Simulation summary

At the r2SCAN meta-GGA level, Sc8N7 (Fm-3m) shows a bulk modulus B of 190 GPa.
According to r2SCAN meta-GGA, Li4ZnGa2 (R-3m) has a bulk modulus B of 43 GPa.
According to r2SCAN+rVV10, rock-salt InTe has a bulk modulus B of 50 GPa. As measured, it has a bulk modulus of 69.7 GPa (6-coordinate).
At the r2SCAN meta-GGA level, NiIrSi (Pnma) shows a bulk modulus B of 270 GPa.
According to r2SCAN+rVV10, (PH4)Br·3HF (R3) has a bulk modulus B of 13 GPa.
According to r2SCAN meta-GGA, A15 Nb3Al (Pm-3n) has a bulk modulus B of 168 GPa. As measured, it has a bulk modulus of 177 GPa (powder).
At the r2SCAN+rVV10 level, Zn4P2Te (Fd-3m) shows a bulk modulus B of 70 GPa.
According to r2SCAN meta-GGA, LiCuBe6Al (R3m) has a bulk modulus B of 109 GPa.
At the r2SCAN+U level, La2Cu2O5 (Pbam) shows a bulk modulus B of 146 GPa.
According to r2SCAN meta-GGA, Li2LaScMg2Sb4 (P-3m1) has a bulk modulus B of 48 GPa.
According to r2SCAN+rVV10, Ge2Te3 (C2) has a bulk modulus B of 17 GPa.
At the r2SCAN+U level, CuBO2 (R-3m) shows a bulk modulus B of 253 GPa.